Computed values

Task: estimate the PBE+D3(BJ) result for ordered SnS₀.₅Se₁.₅ [P3m1].
Answer: volume per atom 25 Å^3/atom

Q: What does GGA-PBE give for PtPd₃Ge₂Si₂ [Pm]?
A: The volume per atom is 16 Å^3/atom.

Q: What does MACE-MPA-0 (machine-learned potential) give for Ti₆HfC₇ [R3̄m] (at 12 GPa)?
A: The volume per atom is 10 Å^3/atom.

Task: estimate the GGA-PBE result for VNaSe₂ [R3̄m].
Answer: volume per atom 21 Å^3/atom

Task: estimate the LDA result for Zn₃GeO₄ [R3m] (+1% biaxial strain in the (0001) plane).
Answer: volume per atom 12 Å^3/atom

Q: What does PBE+D3(BJ) give for NbWS₂Se₂ [P6̄m2]?
A: The volume per atom is 19 Å^3/atom.

Task: estimate the LDA result for ZnCdSSe [R3m].
Answer: volume per atom 23 Å^3/atom

Task: estimate the GFN1-xTB (tight binding) result for AlGa₃PAs₃ [Cm] (+2.4% biaxial strain in the (010) plane).
Answer: volume per atom 24 Å^3/atom

Q: What does GGA-PBEsol give for heazlewoodite-type Ni₃Se₂?
A: The volume per atom is 15 Å^3/atom.
When it is measured, the volume is 15.21 Å³/atom (diffraction).

Task: estimate the GGA-PBEsol result for Ga₅InN₆ [P31m].
Answer: volume per atom 12 Å^3/atom

Task: estimate the rev-vdW-DF2 result for Al₄In₂N₅Sb [P3m1] (-1% biaxial strain in the (0001) plane).
Answer: volume per atom 14 Å^3/atom

Q: What does rigid-ion Morse (force field) give for Zr₂CaBaO₆ [Pmm2]?
A: The volume per atom is 14 Å^3/atom.

Task: estimate the PET-OMat-S (machine-learned potential) result for C14 Laves phase TiFe2 [P63/mmc].
Answer: volume per atom 13 Å^3/atom
When it is measured, the volume is 13.00 Å³/atom (diffraction).

Task: estimate the SCAN result for SiGe [P3m1] (+1.5% uniaxial strain along [0001]).
Answer: volume per atom 22 Å^3/atom

Task: estimate the MACE-MPA-0 (machine-learned potential) result for AlB₃P₄ [P4̄3m] (+4.5% uniaxial strain along [111]).
Answer: volume per atom 14 Å^3/atom

Task: estimate the PET-OMat-S (machine-learned potential) result for Mg4SSeTe2 [Cm].
Answer: volume per atom 29 Å^3/atom

Q: What does GGA-PBEsol give for Al₂GaScN₄ [P3m1] (-0.75% biaxial strain in the (0001) plane)?
A: The volume per atom is 11 Å^3/atom.

Task: estimate the PET-OMat-S (machine-learned potential) result for NiCo₆Rh [Pm].
Answer: volume per atom 11 Å^3/atom

Q: What does EAM (force field) give for Ni₂Ta [I4/mmm] (at 9 GPa) (remark: doubtful: it relaxed to a cell whose proportions differ from the given one's by over 8%)?
A: The volume per atom is 12 Å^3/atom.
In the lab, Ni2Ta (I4/mmm) at ambient pressure shows a volume of 13.23 Å³/atom (diffraction).

Q: What does CHGNet 0.3.0 (machine-learned potential) give for Ti₅Si₃C [P6₃/mcm] (+1% biaxial strain in the (0001) plane)?
A: The volume per atom is 14 Å^3/atom.

Task: estimate the GFN1-xTB (tight binding) result for Al₄Ga₃PAs₆ [Cm] (+1% biaxial strain in the (100) plane).
Answer: volume per atom 23 Å^3/atom

Q: What does GGA-PBEsol give for Zn₄RbAs₃ [P4/mmm] (-1.6% uniaxial strain along [110])?
A: The volume per atom is 22 Å^3/atom.
In experiments on unstrained Zn4RbAs3 (P4/mmm), the volume is 22.52 Å³/atom (200 K, diffraction).

Q: What does rVV10 give for Ge₄STeSe₂ [Pm] (-1.5% biaxial strain in the (001) plane)?
A: The volume per atom is 25 Å^3/atom.

Q: What does rev-vdW-DF2 give for MgTiSe3 [P4mm]?
A: The volume per atom is 28 Å^3/atom.